DFT results

Q: What does r2SCAN+D3(BJ) give for SnGeSe4 in P2/m?
A: The a is 6.162 angstrom, the lattice constant b is 3.711 angstrom, the lattice constant c is 6.446 angstrom, the ρ_calc is 5.714 g cm⁻³, the mean distance to the closest neighbouring atom is 2.602 angstrom and the conventional unit cell angle β is 90.10 °.

Q: What does DFT-r2SCAN give for the point defect Zn(Cu) in tetragonal Ag₂CuPTe₄ in I4̄, No. 82 (substituted fraction x = 1/4)?
A: The a is 6.319 angstrom, the lattice constant c is 11.67 angstrom, the doped-site bond distance d_avg, averaged over the 4 nearest neighbours is 2.645 angstrom and the volume change per atom is 1.389 %.

Q: What does DFT-r2SCAN give for Y substituting for Nb in fergusonite LaNbO4 in C2/c (1 in 4)?
A: The a is 7.532 angstrom, the lattice constant b is 11.53 angstrom, the lattice constant c is 5.363 angstrom, the doped-site bond distance d_avg, averaged over the 4 nearest neighbours is 2.201 angstrom and the volume change per atom is 2.133 %.

Q: What does DFT-r2SCAN give for the point defect Ni(Co) in hexagonal Sc₂CoAl₃ in P6₃/mmc, No. 194 (doped with 25% nickel)?
A: The a is 5.268 angstrom, the lattice constant c is 8.233 angstrom, the doped-site bond distance d_avg, averaged over the 6 nearest neighbours is 2.560 angstrom and the volume change per atom is 0.241 %.

Q: What does DFT-r2SCAN give for Sb substituting for Te (site 5 of 5) in Zn8Se3Te5 in P3m1 (1 in 15)?
A: The a is 4.190 angstrom, the lattice constant c is 27.72 angstrom, the doped-site bond distance d_avg, averaged over the 4 nearest neighbours is 2.576 angstrom and the volume change per atom is -0.156 %.

Q: What does r2SCAN+rVV10 give for the point defect Bi(Sb) (site 1 of 4) in monoclinic Ge₂Sb₄SeTe₇ in Cm, No. 8 (substituted fraction x = 1/12)?
A: The a is 7.312 angstrom, the lattice constant b is 4.221 angstrom, the lattice constant c is 27.87 angstrom, the doped-site bond distance d_avg, averaged over the 6 nearest neighbours is 3.136 angstrom and the volume change per atom is 0.438 %.

Q: What does DFT-r2SCAN give for N substituting for C in Hf4C2SbTe in P-6m2 (1 in 8)?
A: The a is 3.484 angstrom, the lattice constant c is 13.24 angstrom, the doped-site bond distance d_avg, averaged over the 6 nearest neighbours is 2.327 angstrom and the volume change per atom is -0.380 %.

Q: What does DFT-r2SCAN give for the point defect Al(Cd) (next to 1 S and 3 Te) in rhombohedral MgCdSTe in R3m, No. 160 (substituted fraction x = 1/8)?
A: The a is 4.339 angstrom, the lattice constant c is 42.55 angstrom, the doped-site bond distance d_avg, averaged over the 4 nearest neighbours is 2.542 angstrom and the volume change per atom is -0.273 %.

Q: What does DFT-r2SCAN give for the point defect Ta(Ti) (15-fold site) in orthorhombic Ti₃Pt₂Si₃ in Cmcm, No. 63 (substituted fraction x = 1/18)?
A: The a is 3.807 angstrom, the lattice constant b is 10.07 angstrom, the lattice constant c is 12.55 angstrom, the doped-site bond distance d_avg, averaged over the 15 nearest neighbours is 3.009 angstrom and the volume change per atom is 0.017 %.

Task: estimate the DFT-r2SCAN result for the point defect Mn(Cu) in monoclinic Hf₃Cu₂Al₇ in C2/m, No. 12 (substituted fraction x = 1/6).
Answer: a 9.045 angstrom, lattice constant b 5.215 angstrom, lattice constant c 8.703 angstrom, doped-site bond distance d_avg, averaged over the 6 nearest neighbours 2.450 angstrom and volume change per atom -0.043 %

Experimentally, YHg3 (P63/mmc) has a = 6.541, c = 4.87 Å (diffraction).
Task: estimate the DFT-r2SCAN result for YHg3 in P63/mmc.
Answer: a 6.618 angstrom and lattice constant c 4.930 angstrom

Q: What does DFT-r2SCAN give for Si substituting for Al (12-fold site) in Ti6Ni7Al16 in Fm-3m (1 in 16)?
A: The a is 11.70 angstrom, the doped-site bond distance d_avg, averaged over the 12 nearest neighbours is 2.643 angstrom and the volume change per atom is -0.944 %.

Q: What does DFT-r2SCAN give for the point defect Al(Sn) in monoclinic ZnSnGe₂O₇ in C2, No. 5 (substituted fraction x = 1/4)?
A: The a is 6.583 angstrom, the lattice constant b is 8.368 angstrom, the lattice constant c is 4.904 angstrom, the doped-site bond distance d_avg, averaged over the 6 nearest neighbours is 1.910 angstrom and the volume change per atom is -2.747 %.

Task: estimate the DFT-PBEsol result for the point defect Hf(Li) in orthorhombic lithium (Li) in Immm, No. 71 (substituted fraction x = 1/48).
Answer: a 3.046 angstrom, lattice constant b 3.028 angstrom, lattice constant c 4.322 angstrom, doped-site bond distance d_avg, averaged over the 12 nearest neighbours 3.034 angstrom and volume change per atom -1.300 %

Task: estimate the DFT-PBEsol result for the point defect I(Te) in monoclinic Cr₅Te₄Se₄ in C2/m, No. 12 (substituted fraction x = 1/8).
Answer: a 12.01 angstrom, lattice constant b 7.501 angstrom, lattice constant c 8.254 angstrom, doped-site bond distance d_avg, averaged over the 4 nearest neighbours 2.785 angstrom and volume change per atom 1.587 %

Task: estimate the DFT-r2SCAN result for orthorhombic AgFeF₄ in Cmcm, No. 63 (remark: not the ground state).
Answer: a 3.896 angstrom, lattice constant b 11.24 angstrom and lattice constant c 7.510 angstrom